## LiYbW₂O₈ in P2/c, #13
r2SCAN results
local spin moment on Yb: 0.94 μ_B

## YbAgGe in P6̄2m, #189
optB88-vdW results
local spin moment on Yb: 0.00 μ_B
expt.: ordered moment = 1.62 μB (for Yb, neutron diffraction)

## rock-salt YbAs
rev-vdW-DF2 results
local spin moment on Yb: 0.00 μ_B
expt.: ordered moment = 0.82 μB (for Yb)

## orthoferrite YbFeO3 in Pnma
HSEsol results
local spin moment on Yb: 0.98 μ_B
local spin moment on Fe: 3.95 μ_B

## Yb₂CdS₄ in Fd3̄m, #227
HSE06 results
local spin moment on Yb: 0.98 μ_B

## YbFe₂O₄ in R3̄m, #166
PBEsol results
local spin moment on Yb: 0.39 μ_B
local spin moment on Fe: 3.23 μ_B
local spin moment on O: 0.16 μ_B

## YbP in Fm-3m
vdW-DF2 results
local spin moment on Yb: 0.00 μ_B
expt.: ordered moment = 0.79 μB (for Yb)

## KYbSiS₄ in P2₁, #4
HSE06+D3 results
local spin moment on Yb: 0.97 μ_B

## NaYbP₂S₆ in P1̄, #2
optB88-vdW results
local spin moment on Yb: 0.51 μ_B

## KYbW₂O₈ in C2/c, #15
PBE results
local spin moment on Yb: 0.83 μ_B

## pyrochlore Yb₂Ti₂O₇
optB86b-vdW results
local spin moment on Yb: 0.77 μ_B
expt.: ordered moment = 0.87 μB (for Yb, neutron powder diffraction)

## NaYbS₂ in R3̄m, #166
r²SCANh results
local spin moment on Yb: 0.92 μ_B